DFT results

We ran HSE03 on tetragonal Al6 Co1 La1 in P4/mmm, No. 123 (remark: without LO-TO splitting) and found that its highest zone-center phonon is 421 cm-1.
When monoclinic manganese(II) tellurite in P21/c, No. 14 is calculated with GGA-PBEsol (remark: not the ground state), the formation energy is -1.2 eV/atom.
We ran HSE06 hybrid DFT on MnGa2Se4 in I-4 (spins up-up-down-down) and found that its calculated band gap is 2.6 eV. As measured, MnGa2Se4 (defective chalcopyrite, I-4) has a band gap of 2.67 eV (single crystal, 0 K, temperature-dependent optical absorption).
When rhombohedral Ac1 H1 O1 in R-3m, No. 166 is calculated with GGA-PBEsol, the bulk modulus is 82 GPa.
When Co8Sn in I4/mmm (spins alternating (001) planes) is calculated with MGGAC, the density of states within about 0.4 eV of the Fermi level is 1.069 states/eV per atom and the largest spin moment on one atom is 1.545 μB.
When In7GaSe4S4 in P3m1 (+0.75% uniaxial strain along [0001]) is calculated with r2SCAN+D3(BJ), the hole mass (harmonic mean over directions) is 0.354 m_e, the energy relative to the unstrained cell is 0.104 meV/atom and the uniaxial stress, positive in tension is 0.237 GPa.
We ran rMS-RPBEl on hexagonal Ca1 P1 Pd1 in P63/mmc, No. 194 ((10-10) plane strained biaxially by +2%, remaining dimensions unchanged) and found that its density of states within about 0.2 eV of the Fermi level is 0.556 states/eV per atom, its energy relative to the unstrained cell is 8.766 meV/atom and its mean in-plane stress, positive in tension is 3.295 GPa.
When YPd5Al2 in I4/mmm (at 15 GPa) is calculated with GGA-PBEsol, the density of states within about 0.2 eV of the Fermi level is 0.238 states/eV per atom.
We ran LC-ωPBE on cubic Ba1 Co1 H6 Na1 in F-43m, No. 216 (applied [110]–[001] shear of +3.38%) and found that its calculated band gap is 9.7 eV.
We ran PET-OMAD-S (machine-learned potential) on trigonal Bi1 La3 Se2 in P-3m1, No. 164 (+1.5% equibiaxial strain in (0001)) and found that its volume is 30 Å³/atom.
When rhombohedral ordered Mg0.4Cd0.6S0.4Te0.6 in R3m, No. 160 is calculated with GW (G₀W₀@r2SCAN), the calculated smallest direct gap is 1.557 eV.
We ran PBEsol+DMFT on quaternary Heusler CrFeCoGe in F-43m (+1.6% biaxial strain in the (001) plane, other dimensions held) and found that its largest lasting moment of a d shell in the paramagnet is 2.359 μB and its largest instantaneous moment of a d shell is 2.893 μB.